Calculations on HfRh4Zn2Si [P4/mmm] with GGA-PBEsol yield an elastic stiffness c33 of 276.9 GPa, an elastic stiffness c44 of 100.0 GPa, a polycrystalline Poisson's ratio ν (Hill average) of 0.326, an isotropic aggregate VP of 5.440 km/s, a vt (polycrystal) of 2.766 km/s and a Debye temperature from elastic constants of 385.2 K. With r²SCAN, we obtain for TiCo2Al5 [I4/mmm] an elastic stiffness c33 of 222.5 GPa, an elastic stiffness c44 of 115.6 GPa, a polycrystalline Poisson's ratio ν (Hill average) of 0.205, an isotropic aggregate VP of 7.785 km/s, a vt (polycrystal) of 4.742 km/s and a Debye temperature from elastic constants of 654.8 K. Calculations on TaCuF₆ [P4₂/mcm, No. 132] with GGA-PBEsol yield an elastic stiffness c33 of 65.84 GPa, an elastic stiffness c44 of 4.49 GPa, a polycrystalline Poisson's ratio ν (Hill average) of 0.425, an isotropic aggregate VP of 3.192 km/s, a vt (polycrystal) of 1.154 km/s and a Debye temperature from elastic constants of 167.7 K. With LDA, we obtain for Li [I4/mmm, No. 139] an elastic stiffness c33 of 19.59 GPa, an elastic stiffness c44 of 10.82 GPa, a polycrystalline Poisson's ratio ν (Hill average) of 0.345, an isotropic aggregate VP of 6.008 km/s, a vt (polycrystal) of 2.926 km/s and a Debye temperature from elastic constants of 367.0 K. In the lab, Li (Im-3m) shows a longitudinal speed of sound of 5.27 km/s (polycrystal, 295 K, ultrasonic pulse-echo), a transverse speed of sound of 2.3 km/s (polycrystal, 295 K, ultrasonic pulse-echo) and a Debye temperature of 344 K (calorimetric, limit T to 0 K). In the lab, Li (cubic, Im-3m) shows a Poisson's ratio of 0.3734 (298 K). Calculations on ScPd6Sn2 [P-62m] with GGA-PBEsol yield an elastic stiffness c33 of 166.0 GPa, an elastic stiffness c44 of 43.02 GPa, a polycrystalline Poisson's ratio ν (Hill average) of 0.362, an isotropic aggregate VP of 4.514 km/s, a vt (polycrystal) of 2.101 km/s and a Debye temperature from elastic constants of 277.3 K. Calculations on Bi₂Ba₅OTe [P4/mmm, No. 123] with HSE yield an elastic stiffness c33 of 56.66 GPa, an elastic stiffness c44 of 15.04 GPa, a polycrystalline Poisson's ratio ν (Hill average) of 0.255, an isotropic aggregate VP of 3.150 km/s, a vt (polycrystal) of 1.806 km/s and a Debye temperature from elastic constants of 175.7 K. With GGA-PBEsol, we obtain for Ga₅PdRu₄ [P4/mmm, No. 123] an elastic stiffness c33 of 312.2 GPa, an elastic stiffness c44 of 95.63 GPa, a polycrystalline Poisson's ratio ν (Hill average) of 0.318, an isotropic aggregate VP of 5.574 km/s, a vt (polycrystal) of 2.879 km/s and a Debye temperature from elastic constants of 402.7 K. Calculations on Pd₄LaCa₃ [P4/mmm, No. 123] with GGA-PBEsol yield an elastic stiffness c33 of 87.99 GPa, an elastic stiffness c44 of 23.26 GPa, a polycrystalline Poisson's ratio ν (Hill average) of 0.321, an isotropic aggregate VP of 3.856 km/s, a vt (polycrystal) of 1.980 km/s and a Debye temperature from elastic constants of 236.9 K. Calculations on Pb₄S₃ [R-3m, No. 166] with r²SCAN yield an elastic stiffness c33 of 68.08 GPa, an elastic stiffness c44 of 17.74 GPa, a polycrystalline Poisson's ratio ν (Hill average) of 0.354, an isotropic aggregate VP of 2.851 km/s, a vt (polycrystal) of 1.354 km/s and a Debye temperature from elastic constants of 150.4 K. Calculations on Cd₅ZrSc₄ [P4/mmm, No. 123] with GGA-PBEsol yield an elastic stiffness c33 of 97.06 GPa, an elastic stiffness c44 of 65.88 GPa, a polycrystalline Poisson's ratio ν (Hill average) of 0.310, an isotropic aggregate VP of 4.405 km/s, a vt (polycrystal) of 2.310 km/s and a Debye temperature from elastic constants of 278.4 K. With r²SCAN, we obtain for PbMg₅SSe₅ [R3, No. 146] an elastic stiffness c33 of 55.22 GPa, an elastic stiffness c44 of 15.28 GPa, a polycrystalline Poisson's ratio ν (Hill average) of 0.364, an isotropic aggregate VP of 4.053 km/s, a vt (polycrystal) of 1.876 km/s and a Debye temperature from elastic constants of 209.1 K. Calculations on P₄Te₃ [R-3m, No. 166] with GGA-PBEsol (remark: doubtful: it relaxed to a cell whose proportions differ from the given one's by over 8%) yield an elastic stiffness c33 of 86.26 GPa, an elastic stiffness c44 of 76.02 GPa, a polycrystalline Poisson's ratio ν (Hill average) of 0.241, an isotropic aggregate VP of 4.652 km/s, a vt (polycrystal) of 2.716 km/s and a Debye temperature from elastic constants of 322.4 K. With BEEF-vdW, we obtain for BaS [P6₃/mmc, No. 194] an elastic stiffness c33 of 93.91 GPa, an elastic stiffness c44 of 20.96 GPa, a polycrystalline Poisson's ratio ν (Hill average) of 0.271, an isotropic aggregate VP of 3.967 km/s, a vt (polycrystal) of 2.222 km/s and a Debye temperature from elastic constants of 229.2 K. With r²SCAN, we obtain for Ru2PtNiAl4 [P4mm] an elastic stiffness c33 of 363.9 GPa, an elastic stiffness c44 of 109.1 GPa, a polycrystalline Poisson's ratio ν (Hill average) of 0.282, an isotropic aggregate VP of 6.188 km/s, a vt (polycrystal) of 3.409 km/s and a Debye temperature from elastic constants of 479.0 K. With r2SCAN+D3(BJ), we obtain for K2TeI6 [R-3] an elastic stiffness c33 of 17.25 GPa, an elastic stiffness c44 of 5.23 GPa and a polycrystalline Poisson's ratio ν (Hill average) of 0.362. With r²SCAN, we obtain for InTiBr₆ [R-3, No. 148] an elastic stiffness c33 of 55.00 GPa, an elastic stiffness c44 of 22.29 GPa, a polycrystalline Poisson's ratio ν (Hill average) of 0.209, an isotropic aggregate VP of 3.215 km/s, a vt (polycrystal) of 1.949 km/s and a Debye temperature from elastic constants of 209.6 K.